Calculated properties

compound  space group  system  experimental value  theory  result
monoclinic Cs2SiSe3  C2/m, no. 12  -  -  hybrid DFT (HSE06)  theoretical smallest direct gap 3.23 eV
tetragonal Y2Mn2GaGe3  I-4m2, no. 119  -  -  DFT (r2SCAN)  atomic volume 19.0 A^3/atom
rhombohedral Cu2(SO4)3  R-3, no. 148  -  -  DFT (r2SCAN)  maximum local magnetic moment 1.04 μ_B; μ_0M_s 0.23 T; ferromagnetic stabilization energy relative to the lowest competing magnetic order 8 meV per magnetic atom
orthorhombic copper metasilicate (CuSiO3)  Pmma, no. 51  -  -  vdW-DF3-opt2  maximum local magnetic moment 0.61 μ_B; μ_0M_s 0.00 T; ferromagnetic stabilization energy relative to the lowest competing magnetic order -23 meV per magnetic atom
Tl2BrCl  R-3m  start: r²SCAN  -  G0W0@r²SCAN  lowest direct r2SCAN+G0W0 bandgap 3.91 eV; difference between the direct and fundamental band gaps (G0W0 from r2SCAN) 0.00 eV
tetragonal LuY2O3Cl3  P4/nmm, no. 129  -  -  r²SCAN+D4  atomic volume 16.5 A^3/atom
Li2CaSn  P63mc  -  -  hybrid DFT (HSE06)  atomic volume 24.6 A^3/atom
NpOs2  Fm-3m  -  NpOs2 (Fd-3m): saturation moment per atom 0.1467 μB (bulk magnetization)  r²SCAN+rVV10  net magnetization 0.62 μB per atom
tetragonal rhenium pentafluoride (ReF5)  I4/m, no. 87  -  -  DFT (r2SCAN)  net magnetization 0.00 μB per atom
trigonal CaMg2FeH8  P-3m1, no. 164  -  -  hybrid DFT (HSE06)  theoretical band gap Eg 3.58 eV
trigonal TlAsTe2  P-3m1, no. 164  -  -  r²SCAN+rVV10  net magnetization 0.00 μB per atom
cubic MgCdS2  F-43m, no. 216  -  -  hybrid DFT (HSE06)  theoretical band gap Eg 3.00 eV
hexagonal Co2GaAl5  P-6m2, no. 187  -  -  DFT-PBE  net magnetization 0.00 μB per atom
cubic KOsO3  -  -  -  r²SCAN+rVV10  maximum local magnetic moment 0.97 μ_B; μ_0M_s 0.00 T; ferromagnetic stabilization energy relative to the lowest competing magnetic order -173 meV per magnetic atom
rhombohedral Mg2FeOsO6  R3, no. 146  -  -  r²SCAN+U  ΔEf -2.07 eV per atom
hexagonal V2SeS  P-6m2, no. 187  -  -  r²SCAN+rVV10  ΔEf -1.18 eV per atom
triclinic TlMg2Br6  P-1, no. 2  -  -  r²SCAN+rVV10  net magnetization 0.00 μB per atom
CaTiO3  P63/mmc  -  CaTiO3 (Pnma): band gap 3.5 eV (powder)  hybrid DFT (HSE06)  theoretical band gap Eg 3.17 eV
AcPd3Au2  P6/mmm  no spin  -  r²SCAN+rVV10  mass per unit volume 13.17 g/cm^3; E_coh 4.81 eV per atom; Fermi-level density of states 0.366 per eV per atom
rhombohedral Th9Fe2As8  R-3m, no. 166  -  -  DFT-PBE  ΔEf -1.17 eV per atom
trigonal SrCa2Br6  P321, no. 150  -  -  r²SCAN+rVV10  net magnetization 0.00 μB per atom
cubic TiNi6Si  Fm-3m, no. 225  -  -  DFT (r2SCAN)  mass per unit volume 8.17 g/cm^3; E_compound − E_competing phases 48 meV atom⁻¹; E_coh 5.06 eV per atom; Fermi-level density of states 0.25 per eV per atom
cubic TaFe2Co  F-43m, no. 216  -  -  DFT (r2SCAN)  maximum local magnetic moment 3.08 μ_B; μ_0M_s 1.33 T; magnitude of the spin polarisation P at the Fermi energy 53 %; ferromagnetic stabilization energy relative to the lowest competing magnetic order 139 meV per magnetic atom
triclinic Ca2Cr5O10  P-1, no. 2  -  -  r²SCAN+U  net magnetization 0.00 μB per atom
rhombohedral lanthanum yttrium oxide (LaYO3)  R3c, no. 161  -  -  DFT (r2SCAN)  net magnetization 0.00 μB per atom
cubic Rb2BeMnF6  Fm-3m, no. 225  -  -  DFT (r2SCAN)  atomic volume 12.7 A^3/atom
cubic FeCoRhGe  F-43m, no. 216  -  -  DFT (r2SCAN)  ΔEf -0.26 eV per atom
SrCo2H7  Cmmm  -  -  DFT (r2SCAN)  ΔEf -0.08 eV per atom
Rb2MgNiCl6  P-3m1  -  -  r²SCAN+rVV10  theoretical smallest direct gap 2.57 eV
monoclinic CsMnO2  C2/c, no. 15  -  -  r²SCAN+U  mass per unit volume 3.85 g/cm^3
orthorhombic AgBiPd2O6  Cmmm, no. 65  -  -  r²SCAN+rVV10  net magnetization 0.03 μB per atom
Tl2PbSnF6  P1  -  -  r²SCAN+rVV10  bulk modulus B0 26 GPa